Calculated properties

BLYP gives PdFe (P4/mmm) an electronic DOS in a window of about ±0.2 eV centered on the Fermi energy of 0.796 states/eV per atom, a spin polarization near EF of -35.98 % and a max. atomic spin moment ms of 2.865 μB. Measurements on PdFe (disordered fcc, Fm-3m) find an ordered moment of 2.85 μB (for Fe, atomically disordered, neutron diffraction).
rev-vdW-DF2 gives rock-salt ScN (Fm-3m) (on the lattice of HfN) an incompressibility of 196 GPa. In experiments on ScN (Fm-3m), the bulk modulus is 221 GPa (powder, synchrotron XRD in a diamond anvil cell to 53.9 GPa).
DFT (PBEsol) gives AlBN2 (P3m1) (-0.8% biaxial strain in the (0001) plane) a mean atomic volume of 8.1 A^3/atom.
DFT (PBEsol) predicts that NiMn (Amm2) (at p = 5 GPa) has a lattice constant a of 3.982 Å, a b of 2.480 Å, a unit-cell parameter c of 4.235 Å, a volumetric mass density of 9.024 g/cm^3, an average nearest-neighbor distance ⟨dNN⟩ of 2.445 Å and a shortest center-to-vertex distance in the Mn coordination polyhedron of 2.445 Å.
DFT (PBEsol) gives NiCu2Al (P2/m) an electronic DOS in a window of about ±0.2 eV centered on the Fermi energy of 0.442 states/eV per atom and a mean Fermi speed of 5.481 10⁵ m/s.
revPBE gives AgAuO (P4/mmm) a formation energy of 0.29 eV per atom.
DFT (PBEsol) gives HfZr3CN3 (P3m1) a mean atomic volume of 11.9 A^3/atom.
DFT (PBEsol) predicts that CoCu (C2/m) has a mean atomic volume of 10.9 A^3/atom.
GFN1-xTB (tight binding) gives InAs (indium monoarsenide) (+1.5% axial strain along [111] at fixed cross-section) an energy relative to the unstrained structure of 1.525 meV per atom and an axial stress under uniaxial loading (tensile positive) of 1.163 GPa.
DFT (PBEsol) predicts that ordered Sc0.75In0.25N (C2/c) has a volumetric mass density of 5.518 g/cm^3, an average nearest-neighbor distance ⟨dNN⟩ of 2.207 Å, a lattice constant a of 11.03 Å, a b of 6.390 Å, a unit-cell parameter c of 5.536 Å and a β angle of the conventional unit cell of 109.4 deg.
GFN1-xTB (tight binding) gives SnGe6C (P3m1) (+1% axial strain in the [0001] direction) an electronic DOS in a window of about ±0.2 eV centered on the Fermi energy of 0.164 states/eV per atom, an energy relative to the unstrained structure of 0.622 meV per atom and an axial stress under uniaxial loading (tensile positive) of 1.031 GPa.
DFT (r2SCAN) predicts that Co2PtAl4 (Cm) has a magnetic moment of 0.25 μB per atom.
PET-OMAD-S (machine-learned potential) predicts that ordered Cd0.75Hg0.25S (P-43m) has a speed of sound (longitudinal, polycrystalline) of 3.835 km/s, a transverse sound velocity vt of the polycrystalline aggregate of 1.724 km/s and a Debye temperature ΘD from the average sound velocity of 198.4 K.
DFT (PBE) predicts that InAlP2 (P-4m2) (-0.5% biaxial strain in the (001) plane) has a strain perpendicular to the (001) plane of 0.513 %.
DFT-LDA gives MgFeO2 (R-3m) (+2% uniaxial strain along [1-100]) a magnetic moment of 1.00 μB per atom.
DFT (PBEsol) gives Pt3NiGeSi3 (Pm) (+2% axial strain in the [001] direction) a mean atomic volume of 14.6 A^3/atom.
GFN1-xTB (tight binding) gives wurtzite GaP (P63mc) (+3% biaxial strain in the (11-20) plane) a mean atomic volume of 23.5 A^3/atom. In experiments on unstrained GaP (F-43m), the volume is 20.24 Å³/atom (diffraction).
DFT (PBE) gives NbTi3O8 (Pmm2) (+2.4% biaxial (010) strain at constant perpendicular cell length) an energy relative to the unstrained structure of 16.09 meV per atom and an average in-plane stress (σxx + σyy)/2 (tensile > 0) of 5.987 GPa.
DFT (PBEsol) predicts that Ni3Cu3Sn2 (Pm) has a lattice constant a of 4.600 Å, a b of 4.247 Å, a unit-cell parameter c of 5.329 Å, a volumetric mass density of 9.637 g/cm^3, an average nearest-neighbor distance ⟨dNN⟩ of 2.559 Å and a β angle of the conventional unit cell of 90.06 deg.
DFT (PBE) gives ErFe2Si3 (I4/mmm) a formation energy of -0.48 eV per atom.
DFT (PBE) predicts that TaMoN2 (P63/mmc) (ε_biax = +1.5% in the (10-10) plane) has an electronic DOS in a window of about ±0.2 eV centered on the Fermi energy of 0.282 states/eV per atom, an energy relative to the unstrained structure of 10.79 meV per atom and an average in-plane stress (σxx + σyy)/2 (tensile > 0) of 10.91 GPa.
DFT-LDA predicts that ordered Na0.5Li0.5S (P63/mmc) has a conduction-band effective mass of 0.36 mₑ.
DFT (r2SCAN) gives Y3ScCu4 (Im-3m) (+3% biaxial (001) strain at constant perpendicular cell length) a computed E_gap of 0.00 eV.
DFT-LDA gives Si3V2CN4 (R-3m) a mean atomic volume of 8.6 A^3/atom.
DFT-LDA predicts that SnO2 (tin(IV) oxide) (P42/mnm) (at the lattice parameters of RuO2) (remark: without LO-TO splitting) has a maximum zone-center phonon frequency (no LO-TO splitting) of 997 cm^-1. Measurements on unstrained SnO2 (rutile, P42/mnm) find a highest zone-centre phonon of 776 cm⁻¹ (single crystal, B2g, Raman).
DFT (PBEsol) gives Cs2SeBr6 (cesium hexabromoselenate(IV)) (Fm-3m) (ε_biax = -1% in the (001) plane) an εs of 8.2.
PET-OMat-S (machine-learned potential) gives Mg3Cd4SeTe6 (Cm) (-2% biaxial strain in the (001) plane) an energy relative to the unstrained structure of 4.150 meV per atom and an average in-plane stress (σxx + σyy)/2 (tensile > 0) of -0.972 GPa.
MACE-MPA-0 (machine-learned potential) gives NbO2 (niobium(IV) oxide) (I41/a) (ε_biax = -1.5% in the (001) plane) a mean atomic volume of 12.0 A^3/atom.
HSE06@PBE predicts that beta-lead difluoride (ε_biax = -1.2% in the (001) plane) has a computed lowest direct bandgap of 5.824 eV. As measured, unstrained PbF2 (Fm-3m) has a band gap of 5.84 eV (298 K, reflectance).
HSE06@PBE gives Li2W2O7 (lithium ditungstate) (P-1) (+2% biaxial (001) strain at constant perpendicular cell length) a computed lowest direct bandgap of 5.433 eV. Measurements on unstrained Li2W2O7 (P-1) find an optical gap of 4.03 eV (powder, absorption onset in UV-Vis diffuse reflectance).
r2SCAN+rVV10 predicts that Ag5Ti2F13 (C2/m) has a computed E_gap of 2.05 eV.
DFT (PBE) predicts that CdZn6O7 (C2/m) (remark: doubtful) has a directional harmonic mean hole mass ⟨1/mh*⟩⁻¹ of 0.794 mₑ.